Computed values

We ran r2SCAN+rVV10 on rhombohedral AuPd [R-3m] (-1% biaxial strain in the (10-10) plane) and found that its density of states within about 0.2 eV of the Fermi level is 0.579 states/eV per atom, its mean Fermi velocity is 5.459 10⁵ m/s, its energy relative to the unstrained cell is 2.356 meV/atom and its mean in-plane stress, positive in tension is -2.375 GPa.
We ran GGA-PBEsol on rutile GeO2 [P42/mnm] and found that its shear modulus (Hill average) is 133.4 GPa, its Young's modulus (Hill average) is 335.4 GPa, its elastic constant C11 is 295.9 GPa, its elastic constant C12 is 172.0 GPa, its elastic constant C13 is 166.8 GPa and its elastic constant C33 is 533.4 GPa. In the lab, GeO2 (P42/mnm) shows a shear modulus of 150.8 GPa (rutile structure, 298 K, isotropic average), a Young's modulus of 378 GPa (tetragonal), a C11 of 337.2 GPa (rutile structure, 298 K), a C12 of 188.2 GPa (single crystal, ultrasonics), a C13 of 187.4 GPa (single crystal, ultrasonics) and a C33 of 599.4 GPa (rutile structure, 298 K).
When B2 IrLu (-0.5% biaxial strain in the (001) plane) is calculated with r²SCAN, the volume is 18.6 Å³/atom. As measured, unstrained IrLu (Pm-3m) has a volume of 18.46 Å³/atom (diffraction).
We ran GGA-PBE on orthorhombic CdSb [Pbca] (-2% biaxial strain in the (010) plane) (remark: doubtful) and found that its energy relative to the unstrained cell is 5.140 meV/atom.
When orthorhombic BaO6SrTiZr [Pmmm] is calculated with GGA-PBEsol (remark: without LO-TO splitting), the highest zone-center phonon frequency is 783 cm-1.
We ran MACE-MPA-0 (machine-learned potential) on orthorhombic CdGeO4Zn [Imma] and found that its volume is 12.1 Å³/atom.
When La2ScTi [Pmm2] is calculated with PBE+rVV10L, the density of states within about 0.2 eV of the Fermi level is 1.518 states/eV per atom and the mean Fermi velocity is 1.698 10⁵ m/s.
We ran PET-MAD-S 1.6 (machine-learned potential) on wurtzite ILi and found that its lowest optical phonon at the zone centre (negative if imaginary) is 31.10 cm⁻¹.